First-principles data

| compound | symmetry | case | method | calculated energy gap [eV] | experimental value |
|---|---|---|---|---|---|
| GeSe2 | Fdd2 | - | an optimally tuned hybrid with spin-orbit coupling | 2.93 | GeSe2 (amorphous): optical gap = 2.2 eV (optical absorption) |
| Ti9S28 | P321 | - | r2SCAN+rVV10 | 0.00 | - |
| Sr3YbCl8 | Pm-3m | no spin | HSE06+D3 | 3.37 | - |
| ordered PtIn0.5Ga0.5 | P-6m2 | - | r2SCAN | 0.00 | - |
| HgZn3Te4 | Pmc21 | - | HSE06 | 1.48 | - |
| K2ZnZrSe3S | Pm | - | DD-r2SCANH with spin-orbit coupling | 1.69 | - |
| CuMg31Ti7TaN32 | P1 | - | r2SCANh | 1.62 | - |
| Ba35ZnO36 | P3m1 | - | r2SCAN0 | 4.92 | - |
| BaLaMgNbO6 | R3 | - | r2SCAN | 4.02 | - |
| SrGeO3 | Pm-3m | - | r2SCAN | 0.87 | band gap = 2.7 eV (cubic perovskite) |
| NiTiO3 | R3c | - | HSE06 | 4.17 | - |
| Na2AgMoCl6 | P-31c | - | HSE06 | 3.66 | - |
| M-gadolinium tantalate | - | - | HSE06 | 5.73 | - |
| LaY2O4 | R-3m | - | r2SCAN+rVV10 | 0.00 | - |
| Mg6Nb5O17(PO4) | Cm | - | r2SCANh | 5.19 | - |
| MgPtO2(OH)2 | P42/m | - | HSE06 | 2.68 | - |